First-principles data

crystal; space group; system; measured; theory; remark; result
L10 NiFe; -; -; NiFe (alloy, Fm-3m): ordered moment 2.6 μB (for Fe, neutron diffuse scattering); WC; -; "average DOS within approximately ±0.2 eV of the Fermi level 0.602 states/eV per atom; average band velocity magnitude at E_F 4.711 10⁵ m/s; spin polarisation in the vicinity of the Fermi level -41.15 %; maximum site-projected spin moment 2.583 Bohr magnetons"
BIBO (BiB₃O₆); -; -; volume 11.13 Å³/atom (diffraction); DFT (r2SCAN); -; V/N 11.4 Å3/atom
Mo4S4SeTe3; Pm; -; -; PET-MAD-S 1.6 (machine-learned potential); doubtful: it includes the strain energy of another functional's geometry; ΔE_f -0.69 eV per atom
antifluorite Mg₂Sn; -; under an applied pressure of 6 GPa; Mg2Sn (Fm-3m) at ambient pressure: smallest direct gap 1.2 eV; r2SCAN0; -; theoretical E_g (direct) 3.595 eV
AgGaSSe; -; sheet; -; DFT (PBEsol); doubtful; vacuum work function 4.84 eV
Ga5AlN6; Cm; -3% biaxial strain in the (001) plane; -; DFT (PBE); -; V/N 11.1 Å3/atom
In2O; Pn-3m; -; -; DFT (PBEsol); without LO-TO splitting; ω_max(Γ) 316 cm^-1
A15 V₃Ga; -; sheared by +1.12% between the [110] and [001] axes; -; DFT (LDA); -; average DOS within approximately ±0.2 eV of the Fermi level 1.828 states/eV per atom
Ti₄FeIr₂Cu; R-3m, No. 166; -; -; MACE-MPA-0 (machine-learned potential); -; second-order elastic constant C44 44.95 GPa
Ba₂YTaF₁₂; C222, No. 21; -1% [010] uniaxial strain; -; DFT (PBEsol); -; "E_strained − E_unstrained 0.218 meV atom⁻¹; σ (uniaxial, tension positive) -0.389 GPa"
Sn₃Se₄S₂; -; two-dimensional (2D) nanosheet, uniaxial strain of -2% in the sheet plane, transverse to the shortest primitive vector; -; HSE06@PBE; -; theoretical energy gap 1.58 eV
MoO₂; Fm-3m, No. 225; -; -; WC; -; magnetic moment 0.67 μ_B/atom
V3Al; Pm-3n; -; -; AM05; -; "average DOS within approximately ±0.2 eV of the Fermi level 1.802 states/eV per atom; spin polarisation in the vicinity of the Fermi level 0.88 %; maximum site-projected spin moment 0.217 Bohr magnetons"
Mg₂Sn₂S₃Se; Cm, No. 8; -; -; HSE06@PBE; -; theoretical energy gap 1.21 eV
ordered Hf₀.₇₅Zr₀.₂₅O₂; Amm2, No. 38; (100) plane strained biaxially by +0.8%; -; DFT (PBEsol); -; V/N 11.1 Å3/atom
In4AuSb5; Cm; -; -; PET-OMat-S (machine-learned potential); -; V/N 35.1 Å3/atom
Ni₄AgCuSn₂; R-3m, No. 166; -; -; MACE-MPA-0 (machine-learned potential); -; minimum optical phonon frequency ω_min at the Γ point (imaginary modes negative) 69.98 cm^-1
LiLaRu2O6; Imm2; -; -; MACE-MPA-0 (machine-learned potential); -; minimum optical phonon frequency ω_min at the Γ point (imaginary modes negative) 75.76 cm^-1
Fe3GaBi; R-3m; +1.6% biaxial strain in the (0001) plane; -; DFT (r2SCAN); -; magnetic moment 1.46 μ_B/atom
CoPbH₃; Cmcm, No. 63; (010) plane strained biaxially by +1.2%; -; rVV10; doubtful; "lattice parameter b 13.92 Å; shortest center-to-vertex distance in the H coordination polyhedron 0.901 Å"
CsAgO; I4/mmm, No. 139; initially I4/mmm; volume 26.96 Å³/atom (diffraction); DFT (PBE); -; V/N 28.5 Å3/atom
TaVRe; Imma, No. 74; in the HfVRe lattice; -; DFT (r2SCAN); -; average DOS within approximately ±0.2 eV of the Fermi level 0.806 states/eV per atom
Y₂Sc₃N₅; R-3m, No. 166; (0001) plane strained biaxially by +1%; -; PET-OMat-S+D3(BJ) (machine-learned potential); -; "E_strained − E_unstrained 3.137 meV atom⁻¹; average in-plane normal stress (+ tensile, − compressive) 3.993 GPa"
WMoS₃Se; P3m1, No. 156; (0001) biaxial strain, ε_∥ = +2.4%, ε_⊥ = 0; -; r2SCAN+D3(BJ); -; electron effective mass m* 0.40 m0